formula  space group  method  remark  energy of formation [eV per atom]  experiment
Zr4RuCu  Cmmm  r2SCAN meta-GGA  -  -0.29  -
Sc4PAsBi2  P2/m  DFT-LDA  -  -1.17  -
AgScS2  I-42d  r2SCAN meta-GGA  -  -1.32  -
Ga5PSb4  Imm2  DFT (PBEsol)  -  -0.15  -
C3BrN  P2_1/m  DFT-LDA  doubtful: it includes the strain energy of another functional's geometry  0.79  -
Pt2In2Sn  P-3m1  r2SCAN meta-GGA  -  -0.48  -
RbLi2F3  I4/mmm  PET-MAD-S 1.6 (machine-learned potential)  -  -3.08  -
Ba2RuRhPb2  P-4m2  HSE06 hybrid DFT  -  -0.35  -
Ag4HF3  Pm-3m  PET-MAD-S 1.6+D3(BJ) (machine-learned potential)  -  -0.70  -
BaLaCuSe3  Cmcm  optB88-vdW  doubtful: it includes the strain energy of another functional's geometry  -1.71  -
Cs3ClI2  P-3m1  MACE-MPA-0 (machine-learned potential)  -  -1.80  -
Ca3V2O8  C2/m  r2SCAN+D3(BJ)-ATM  -  -3.10  Ca3V2O8 (R3c): formation enthalpy = -3780 kJ/mol, or -3.01 eV/atom (298 K, thermochemical tables)
Co2RuSn  Fm-3m  DFT-LDA  -  0.19  -
W2GeC  P6_3/mmc  DFT (PBEsol)  -  0.08  -
PtNiSi  P4_2/mmc  MACE-MPA-0 (machine-learned potential)  -  -0.55  -
CaCuAg  Imma  r2SCAN meta-GGA  -  -0.13  -